Computed values

Task: estimate the LDA result for NbTaVC₃ (space group No. 44).
Answer: density of states within about 0.2 eV of the Fermi level 0.437 states/eV per atom

Task: estimate the r2SCAN result for the W₆Ti(110) surface (space group No. 12) (13.0 Å thick film).
Answer: density of states within about 0.2 eV of the Fermi level 0.665 states/eV per atom

Task: estimate the PBE result for a gallium atom occupying a germanium lattice site (GaGe) in GeSi₇ (space group No. 215) (25% Ga-doped).
Answer: lattice constant a 5.502 Å, mean distance from the doped site to its 4 nearest neighbours 2.403 Å and change in volume per atom 0.036 %

Task: estimate the PBE result for the Re₂MoTi(110) surface (space group No. 225) (4.4 Å thick film).
Answer: mean distance to the nearest neighbour 2.551 Å, distance between the film's outermost nuclei 2.338 Å and shortest distance between two atoms 2.532 Å

Q: What does PBE give for the (010) surface of MnFe2Co (space group Imm2) (4.0 Å film) (remark: doubtful)?
A: The density of states within about 0.2 eV of the Fermi level is 1.094 states/eV per atom and the spin polarisation near the Fermi level is -36.12 %.

Q: What does PBE+D3(BJ) give for a germanium atom occupying a boron lattice site (GeB) (next to 6 B) in B₆As (space group No. 166) (on 1 of 24 sublattice sites) (remark: doubtful: it includes the strain energy of another functional's geometry)?
A: The substitution energy is 3.05 eV.

Q: What does PBEsol give for HfTiWVO8 (space group Pm)?
A: The volume is 17.9 Å³ per atom.

Task: estimate the r2SCAN result for the SnSiO₄(110) surface (space group No. 20) (10.2 Å thick film).
Answer: ionization potential 8.74 eV

Task: estimate the r2SCAN result for W₂ZrHf₃N₆ (space group No. 146).
Answer: density of states within about 0.4 eV of the Fermi level 0.370 states/eV per atom

Task: estimate the HSEsol result for a (100) surface slab of Ru₂GeSi (with a thickness of about 10 Å).
Answer: work function 4.66 eV

Task: estimate the LDA result for ZrSSe (space group No. 187).
Answer: density of states within about 0.4 eV of the Fermi level 0.337 states/eV per atom

Q: What does PBE give for NiPt₂CoSi₄ (space group No. 6) (+0.5% biaxial strain in the (001) plane, indexed on the ordered cell)?
A: The density of states within about 0.4 eV of the Fermi level is 0.275 states/eV per atom.

Task: estimate the PW91 result for an iridium atom occupying a cobalt lattice site (IrCo) in B2 AlCo (space group No. 221) (on 1 of 16 sublattice sites) (remark: doubtful).
Answer: density of states within about 0.4 eV of the Fermi level 0.445 states/eV per atom

Task: estimate the LDA result for TiOCl (space group Pmmn).
Answer: volume 15.1 Å³ per atom
Experimentally, TiOCl (Pmmn) has a volume of 17.14 Å³/atom (diffraction).

Q: What does HSE06 give for La2Cl3I3 (space group Amm2)?
A: The calculated widest gap near the Fermi level is 3.232 eV and the calculated gap between filled and empty levels is 3.232 eV.

Q: What does rVV10 give for a 2D sheet of Cd₂AsPSe₆ (space group No. 146) (layer count 4)?
A: The mean distance to the nearest neighbour is 2.413 Å, the height between the outermost atoms is 23.84 Å and the mean spacing of the layers is 6.725 Å.